| Formula | Symmetry | System | Functional | Remark | Result | experimental value |
|---|---|---|---|---|---|---|
| magnesium potassium chloride (MgKCl3) | R-3 | - | HSE06 | - | crystal density 2.077 g/cm³; average distance from each atom to its closest neighbor 2.624 Å; unit cell dimension a 6.738 Å; unit cell dimension c 20.71 Å; ⟨d⟩ from the K site to its 3 NNs 3.039 Å | MgKCl3 (phase not stated): density = 2.2 g/cm³ |
| LaSH | P-6m2 | pressure: 3 GPa | PBEsol | - | V/N 17 Å^3/atom | - |
| lanthanum palladium gold oxide (La2PdAuO6) | R-3 | - | r2SCAN | - | heat of formation -2.0 eV/atom | - |
| chromium tungsten germanide (Cr3W3Ge2) | R32 | - | r²SCAN+rVV10 | - | V/N 13 Å^3/atom | - |
| calcium lead oxide (Ca2Pb3O8) | C2/m | - | TM | doubtful | orientationally averaged effective hole mass (harmonic average) 4.021 m_e | - |
| Ca4Ir2Ni2AlGa | C2 | - | HISS | - | calculated Eg 0.0 eV | - |
| Fe3GaZn2 | P4/mmm | - | r2SCAN | - | largest local spin magnetic moment μ_spin 2.702 Bohr magnetons; orbital part of the moment on the most strongly magnetic element 0.075 Bohr magnetons | - |
| C12H10CuN12 | P-1 | (001) plane strained biaxially by +1.5%, remaining dimensions unchanged | PET-OMat-S+D3(BJ) (machine-learned potential) | - | ΔE vs. the undeformed cell 0.481 meV per atom; mean in-plane normal stress in the tension-positive convention 0.476 GPa | - |
| barium molybdenum oxide (BaMo2O4) | I41/amd | - | HSE06 | - | calculated smallest direct gap 2.542 eV; largest local spin magnetic moment μ_spin 2.396 Bohr magnetons | - |
| PbTl2Se2O8 | R-3m | - | HSE06 | - | bulk modulus B0 21 GPa | - |
| C24H18NPS | P-1 | pressure: 1 GPa | r²SCAN+D3(BJ) | - | calculated smallest direct gap 3.014 eV | - |
| γ-MoC | P-6m2 | - | SCAN | - | V/N 10 Å^3/atom | - |
| NiAgAl5 intermetallic | R3m | - | PBEsol | - | V/N 15 Å^3/atom | - |
| Ti2VSn intermetallic | Cmcm | - | PBEsol | - | density of states within about 0.2 eV of the Fermi energy 1.019 states/eV per atom | - |
| B2 TiAu | - | pressure: 5 GPa | HSEsol | - | density of states within about 0.2 eV of the Fermi energy 0.500 states/eV per atom; spin polarization ratio near the Fermi energy 16.08 %; largest local spin magnetic moment μ_spin 0.977 Bohr magnetons | TiAu (orthorhombic Pmma) at ambient pressure: ordered moment = 0.15 μB (for Ti, neutron diffraction) |
| PbZn2O3 | Immm | on the lattice of BaZn2O3 | r2SCAN | - | elastic Debye temperature θD 313.1 K | - |
| cinnabar-type HgTe | - | -3.6% uniaxial strain parallel to [0001] | LDA | - | median of the optical transition energies 2.221 eV; ΔE vs. the undeformed cell 5.051 meV per atom; uniaxial stress (tension positive) -1.454 GPa | - |
| Nb3MoRu2 intermetallic | P4/mmm | under biaxial strain of +1% in the (001) plane | r2SCAN | - | V/N 16 Å^3/atom | - |
| scandium indium sulfide (ScInS2) | P63/mmc | under biaxial strain of -0.5% in the (10-10) plane | HSE06 | - | calculated Eg 0.9 eV | - |
| C7H11NO4 | P21 | pressure: 2 GPa | vdW-DF3-opt1 | doubtful | electron band mass 3.77 m_e | - |
| Fe2CoNi5 | Pmmm | +2.4% uniaxial strain along [001] | PBEsol | - | V/N 11 Å^3/atom | - |
| Pb3Si4C2Ge5 | R3m | - | rSCAN | - | density of states within about 0.4 eV of the Fermi energy 0.178 states/eV per atom | - |
| CS2 | Pna21 | pressure: 1.5 GPa | r²SCAN+D4 | doubtful: it includes the strain energy of another functional's geometry | ΔH relative to Pnma 5.67 meV per atom | - |
| barium magnesium fluoride (BaMgF4) | Cmcm | - | MACE-MPA-0 (machine-learned potential) | - | V/N 15 Å^3/atom | BaMgF4 (Cmc21): volume = 14.53 Å³/atom (250 K, diffraction) |
| indium bismuth selenide (In5BiSe9) | Cm | - | r²SCAN+D3(BJ) | - | V/N 26 Å^3/atom | - |
| VBr2I | Ama2 | 90-degree spiral spin configuration | HSE06+D3(BJ) | - | largest local spin magnetic moment μ_spin 1.904 Bohr magnetons | - |
| Hf2CoNiSi4 | Pm | - | HSE06 | - | calculated Eg 0.0 eV | - |
| Sc2Cu9Ga intermetallic | P4/mmm | at the lattice parameters of Sc2Co9Ga | MACE-MPA-0 (machine-learned potential) | - | bulk modulus B0 189 GPa | - |
| BaSr3SeTe3 | Amm2 | (010) plane strained biaxially by +2%, remaining dimensions unchanged | PET-OMAD-S (machine-learned potential) | - | ΔE vs. the undeformed cell 7.810 meV per atom; mean in-plane normal stress in the tension-positive convention 1.657 GPa | - |
| Ca2TiSnPN3 | Pm | under biaxial strain of -1.2% in the (001) plane | SOGGA | - | density of states within about 0.2 eV of the Fermi energy 0.069 states/eV per atom | - |
| CdScPdNi intermetallic | F-43m | - | r2SCAN | - | frequency of the lowest Γ-point optical mode (negative values denote imaginary frequencies) 113.0 1/cm | - |
| Ba2HfGeO6 | P4/mmm | +2% uniaxial strain along [100], other dimensions held | PBEsol | - | average distance from each atom to its closest neighbor 2.139 Å; shortest O–neighbor distance in the first coordination shell 1.855 Å; longest O bond length in the first coordination shell 2.081 Å | - |